Computed values

LaO6RuSr2 [P-1, triclinic] was studied in r2SCAN (remark: not the ground state), where its lowest optical phonon frequency at Γ (imaginary shown as negative) equals 74.87 cm⁻¹.

Within PET-MAD-S 1.6 (machine-learned potential), Al2PtRu3Ti2 [I-4m2, tetragonal] is found to have a lowest optical phonon frequency at Γ (imaginary shown as negative) of 126.6 cm⁻¹.

Within HSE06, ScZn2 [P-3m1] is found to have a lowest optical phonon frequency at Γ (imaginary shown as negative) of 94.06 cm⁻¹.

AsCdScSe [R3m, rhombohedral] (with the lattice vectors of CdYAsSe) was studied in r2SCAN, where its lowest optical phonon frequency at Γ (imaginary shown as negative) equals 48.40 cm⁻¹, its relative permittivity ε_r (electronic contribution, averaged over directions) equals 7.088, its static refractive index n(0) averaged over directions equals 2.662 and its birefringence n_∥ − n_⊥ relative to the optic axis equals 0.152.

AgBaKSe4V [I-4, tetragonal] was studied in PBEsol, where its lowest optical phonon frequency at Γ (imaginary shown as negative) equals 26.77 cm⁻¹.

rocksalt InSe [Fm-3m, cubic] ((001) biaxial strain, ε = +2.25%) was studied in PBEsol+SOC, where its lowest optical phonon frequency at Γ (imaginary shown as negative) equals 67.81 cm⁻¹.

Within r2SCAN, half-Heusler BiPdSc is found to have a lowest optical phonon frequency at Γ (imaginary shown as negative) of 148.0 cm⁻¹, a lattice thermal conductivity at 300 K, averaged over x, y and z of 9.005 W/m-K and an average κ_L at 300 K (isotopically pure) of 9.083 W/m-K.

Ba2H2S [I4/mmm, tetragonal] was studied in HSE06, where its lowest optical phonon frequency at Γ (imaginary shown as negative) equals 68.06 cm⁻¹.

Fe2P2Y [I4/mmm, tetragonal] was studied in r2SCAN, where its lowest optical phonon frequency at Γ (imaginary shown as negative) equals 165.4 cm⁻¹.

Within PBEsol, Pd2Re [Cmcm, orthorhombic] (with the lattice vectors of ReNi2) is found to have a lowest optical phonon frequency at Γ (imaginary shown as negative) of 159.5 cm⁻¹.

Within PET-OMat-S+D3(BJ) (machine-learned potential), Sb2Se2Te [R-3m] (-1% uniaxial strain along [11-20]) is found to have a lowest optical phonon frequency at Γ (imaginary shown as negative) of 61.84 cm⁻¹.

Ag2CaSe4Si [I-42m, tetragonal] was studied in SevenNet-0 (machine-learned potential), where its lowest optical phonon frequency at Γ (imaginary shown as negative) equals -46.82 cm⁻¹.

MoNi5 [Cmmm, orthorhombic] (under an applied pressure of 8 GPa) was studied in EAM (force field), where its lowest optical phonon frequency at Γ (imaginary shown as negative) equals 179.3 cm⁻¹.

Within r2SCAN, Cu2HgSe2Te2Zr [Fmm2, orthorhombic] (+2% equibiaxial strain in (100), other strain components zero) is found to have a lowest optical phonon frequency at Γ (imaginary shown as negative) of 25.38 cm⁻¹.

BrClN [P-1, triclinic] ((100) biaxial strain, ε = +2.4%) was studied in HSE06+D3, where its lowest optical phonon frequency at Γ (imaginary shown as negative) equals -126.7 cm⁻¹.

Within HSE06, FrK2F3 [P-3m1] (+1.2% uniaxial strain along [0001]) is found to have a lowest optical phonon frequency at Γ (imaginary shown as negative) of 47.54 cm⁻¹.

AlInSe3 [Cc, monoclinic] was studied in HSE06, where its lowest optical phonon frequency at Γ (imaginary shown as negative) equals 47.54 cm⁻¹.

MoS5SeW2 [Cm, monoclinic] was studied in rVV10, where its lowest optical phonon frequency at Γ (imaginary shown as negative) equals 105.0 cm⁻¹.

AsPd5Zn [P4/mmm, tetragonal] was studied in MACE-MPA-0 (machine-learned potential), where its lowest optical phonon frequency at Γ (imaginary shown as negative) equals 80.92 cm⁻¹.

Within PBEsol, CaILiTe [R3m, rhombohedral] is found to have a lowest optical phonon frequency at Γ (imaginary shown as negative) of 24.45 cm⁻¹, a relative permittivity ε_r (electronic contribution, averaged over directions) of 3.795, a static refractive index n(0) averaged over directions of 1.948 and a birefringence n_∥ − n_⊥ relative to the optic axis of -0.035.

Within PET-OMAD-S+D3(BJ) (machine-learned potential), HfS6TiZr [Cm, monoclinic] is found to have a lowest optical phonon frequency at Γ (imaginary shown as negative) of 61.90 cm⁻¹.

TiNb5W2Al4 [I4mm] (+1.2% shear strain between [110] and [001]) was studied in PBEsol, where its lowest optical phonon frequency at Γ (imaginary shown as negative) equals 43.88 cm⁻¹.

Ba2LaO6Ta [R-3, rhombohedral] (+1.6% uniaxial deformation along [1-100]) was studied in PBEsol (remark: doubtful: the cells may differ in a second way, such as a distortion that only some of them made, so their differences needn't come from the stated change), where its lowest optical phonon frequency at Γ (imaginary shown as negative) equals 72.19 cm⁻¹.

Within PET-OMat-S (machine-learned potential), CsRbBi2S4 [C2] (+1.2% shear strain between [100] and [010]) is found to have a lowest optical phonon frequency at Γ (imaginary shown as negative) of 35.28 cm⁻¹.

Within r2SCAN, Ce3AlN [Pm-3m] (remark: doubtful) is found to have a lowest optical phonon frequency at Γ (imaginary shown as negative) of 92.38 cm⁻¹.

ordered Sc0.25In0.5Al0.25N [Amm2, orthorhombic] was studied in PET-OMat-S (machine-learned potential), where its lowest optical phonon frequency at Γ (imaginary shown as negative) equals 86.28 cm⁻¹.

Ag5Al [P4/mmm, tetragonal] (under an applied pressure of 1.5 GPa) was studied in EAM (force field), where its lowest optical phonon frequency at Γ (imaginary shown as negative) equals 54.96 cm⁻¹.

When unstrained GeO2 (P42/mnm) is measured, the electronic permittivity is 4.1 (in the basal plane). When unstrained GeO2 (hexagonal, P3121) is measured, the size of the birefringence is 0.04. When unstrained GeO2 (quartz, P3121) is measured, the refractive index is 1.735. hexagonal GeO2 ((0001) biaxial strain, ε = -3%) was studied in SG4, where its lowest optical phonon frequency at Γ (imaginary shown as negative) equals 126.4 cm⁻¹, its relative permittivity ε_r (electronic contribution, averaged over directions) equals 3.214, its static refractive index n(0) averaged over directions equals 1.793 and its birefringence n_∥ − n_⊥ relative to the optic axis equals 0.049.

Within PBEsol, Cd2PtO4 [Pbam] is found to have a lowest optical phonon frequency at Γ (imaginary shown as negative) of 68.56 cm⁻¹.

Within rVV10, Br2Se2Ti [C2/m, monoclinic] is found to have a lowest optical phonon frequency at Γ (imaginary shown as negative) of 55.13 cm⁻¹.

Within PBEsol, CdF4Tl2 [I4/mmm, tetragonal] is found to have a lowest optical phonon frequency at Γ (imaginary shown as negative) of -47.91 cm⁻¹, a relative permittivity ε_r (electronic contribution, averaged over directions) of 3.472, a static refractive index n(0) averaged over directions of 1.863 and a birefringence n_∥ − n_⊥ relative to the optic axis of 0.072.

HfNi [P4/nmm, tetragonal] was studied in HSE06, where its lowest optical phonon frequency at Γ (imaginary shown as negative) equals 98.81 cm⁻¹.